{"compound": "Ba3Y2WO9", "space_group": "P-3m1", "method": "r²SCAN", "calculated band gap Eg [eV]": 2.94}
{"compound": "Cs2ZnS2", "space_group": "Ibam", "method": "r²SCAN", "calculated band gap Eg [eV]": 3.19}
{"compound": "ZrMoGe (zirconium molybdenum germanide)", "space_group": "P-62m, #189", "method": "r²SCAN", "calculated band gap Eg [eV]": 0.00}
{"compound": "Ag3Li3Sb2S6", "space_group": "P1, #1", "method": "HSE06", "calculated band gap Eg [eV]": 2.29}
{"compound": "MnFeO2 (manganese iron oxide)", "space_group": "C2/m, #12", "method": "r²SCAN+U", "calculated band gap Eg [eV]": 1.82}
{"compound": "ZnLi2B2O5", "space_group": "P1, #1", "method": "HSE06", "calculated band gap Eg [eV]": 5.54}
{"compound": "K3Au3Bi2", "space_group": "R-3m", "method": "DD-r²SCANH with spin-orbit coupling", "calculated band gap Eg [eV]": 0.85}
{"compound": "Lu3Zn3Ge2TaO14", "space_group": "P321", "method": "HSE06", "calculated band gap Eg [eV]": 5.10}
{"compound": "KCuHfSe3 (potassium copper hafnium selenide)", "space_group": "Cmcm, #63", "method": "TASK", "calculated band gap Eg [eV]": 1.07, "measured": "KCuHfSe3 (P21/m): band gap 1.3 eV (powder, diffuse reflectance)"}
{"compound": "Cu4TiO4 (copper titanium oxide)", "space_group": "Immm, #71", "method": "HSE06", "calculated band gap Eg [eV]": 1.39}
{"compound": "LuNa2IO6", "space_group": "P21/c, #14", "method": "PBE", "calculated band gap Eg [eV]": 2.32}
{"compound": "KLaCu2As2 (potassium lanthanum copper arsenide)", "space_group": "C2/m, #12", "method": "r²SCAN", "calculated band gap Eg [eV]": 0.07}
{"compound": "AgFe2OCl5", "space_group": "Cm", "method": "r²SCAN+U+rVV10", "calculated band gap Eg [eV]": 1.49}
{"compound": "Al2Te3 (aluminum telluride)", "space_group": "Cc, #9", "method": "r²SCAN+rVV10", "calculated band gap Eg [eV]": 1.72, "measured": "Al2Te3 (phase not stated): band gap 2.4 eV"}
{"compound": "ordered TlBr0.5Cl0.5", "space_group": "Pmn21, #31", "method": "an optimally tuned hybrid with spin-orbit coupling", "calculated band gap Eg [eV]": 3.45}
{"compound": "Tl2PtF6 (thallium platinum fluoride)", "space_group": "P-3m1, #164", "method": "HSE06", "calculated band gap Eg [eV]": 4.05}
{"compound": "CuZnGaSe3 (copper zinc gallium selenide)", "space_group": "Cm, #8", "method": "r²SCANh", "calculated band gap Eg [eV]": 1.10}
{"compound": "AcSI", "space_group": "R-3m, #166", "method": "HSE06 with spin-orbit coupling", "calculated band gap Eg [eV]": 3.92}
{"compound": "UO2(OH)", "space_group": "Cm", "method": "HSE06", "calculated band gap Eg [eV]": 3.08}
{"compound": "karrooite (Ti2MgO5)", "method": "DD-r²SCANH", "calculated band gap Eg [eV]": 5.20, "measured": "band gap 3.4 eV (pseudobrookite)"}
{"compound": "KCu3O4 (potassium copper oxide)", "space_group": "P4/mmm, #123", "method": "r²SCAN", "calculated band gap Eg [eV]": 0.54}
{"compound": "CaGeO3", "space_group": "R-3, #148", "method": "PBE", "calculated band gap Eg [eV]": 3.66}
{"compound": "Li5TlO3 (lithium thallium oxide)", "space_group": "P3m1, #156", "method": "r²SCANh", "calculated band gap Eg [eV]": 2.25}
{"compound": "gamma-Sr2GeSe4", "system": "start: r²SCAN", "method": "GW (G₀W₀@r²SCAN)", "calculated band gap Eg [eV]": 3.32, "measured": "band gap 2.0 eV (optical)"}